DFT results

| crystal | space group | case | functional | result | observed |
|---|---|---|---|---|---|
| LN-type zinc metatitanate | - | - | DFT-PBEsol | ΔH_f -2.46 eV atom⁻¹ | ZnTiO3 (R-3): formation enthalpy -309.1 kcal/mol (298 K) |
| C6N12O16 | P21/c | at 2 GPa | HSE06+D3 | cell volume per atom 10.8 Å³/atom | C6N12O16 (P21/c) at ambient pressure: volume 12.14 Å³/atom (298 K, diffraction) |
| Hf3S5Te | P3m1 | biaxially strained by +1.2% in the (0001) plane | rev-vdW-DF2 | cell volume per atom 23.6 Å³/atom | - |
| OsRuRh8 | P2/m | - | DFT-PBEsol | DOS near E_F (about ±0.2 eV) 1.147 states/eV per atom | - |
| zeta′-Au5Sn | - | applied [0001]–[1-100] shear of +3% | DFT-HSE06 | DOS near E_F (about ±0.2 eV) 0.222 states/eV per atom | - |
| Ti2CrIr2NiIn2 | P-4m2 | - | LDA (VWN) | magnetization M 0.14 Bohr magnetons per atom | - |
| Nb3W | Immm | - | DFT-r2SCAN | K_0 203 GPa | - |
| Ca3PClBr2 | P4/mmm | constrained to the Ca3AsClBr2 lattice | DFT-PBEsol | conduction-band effective mass 0.41 m_e | - |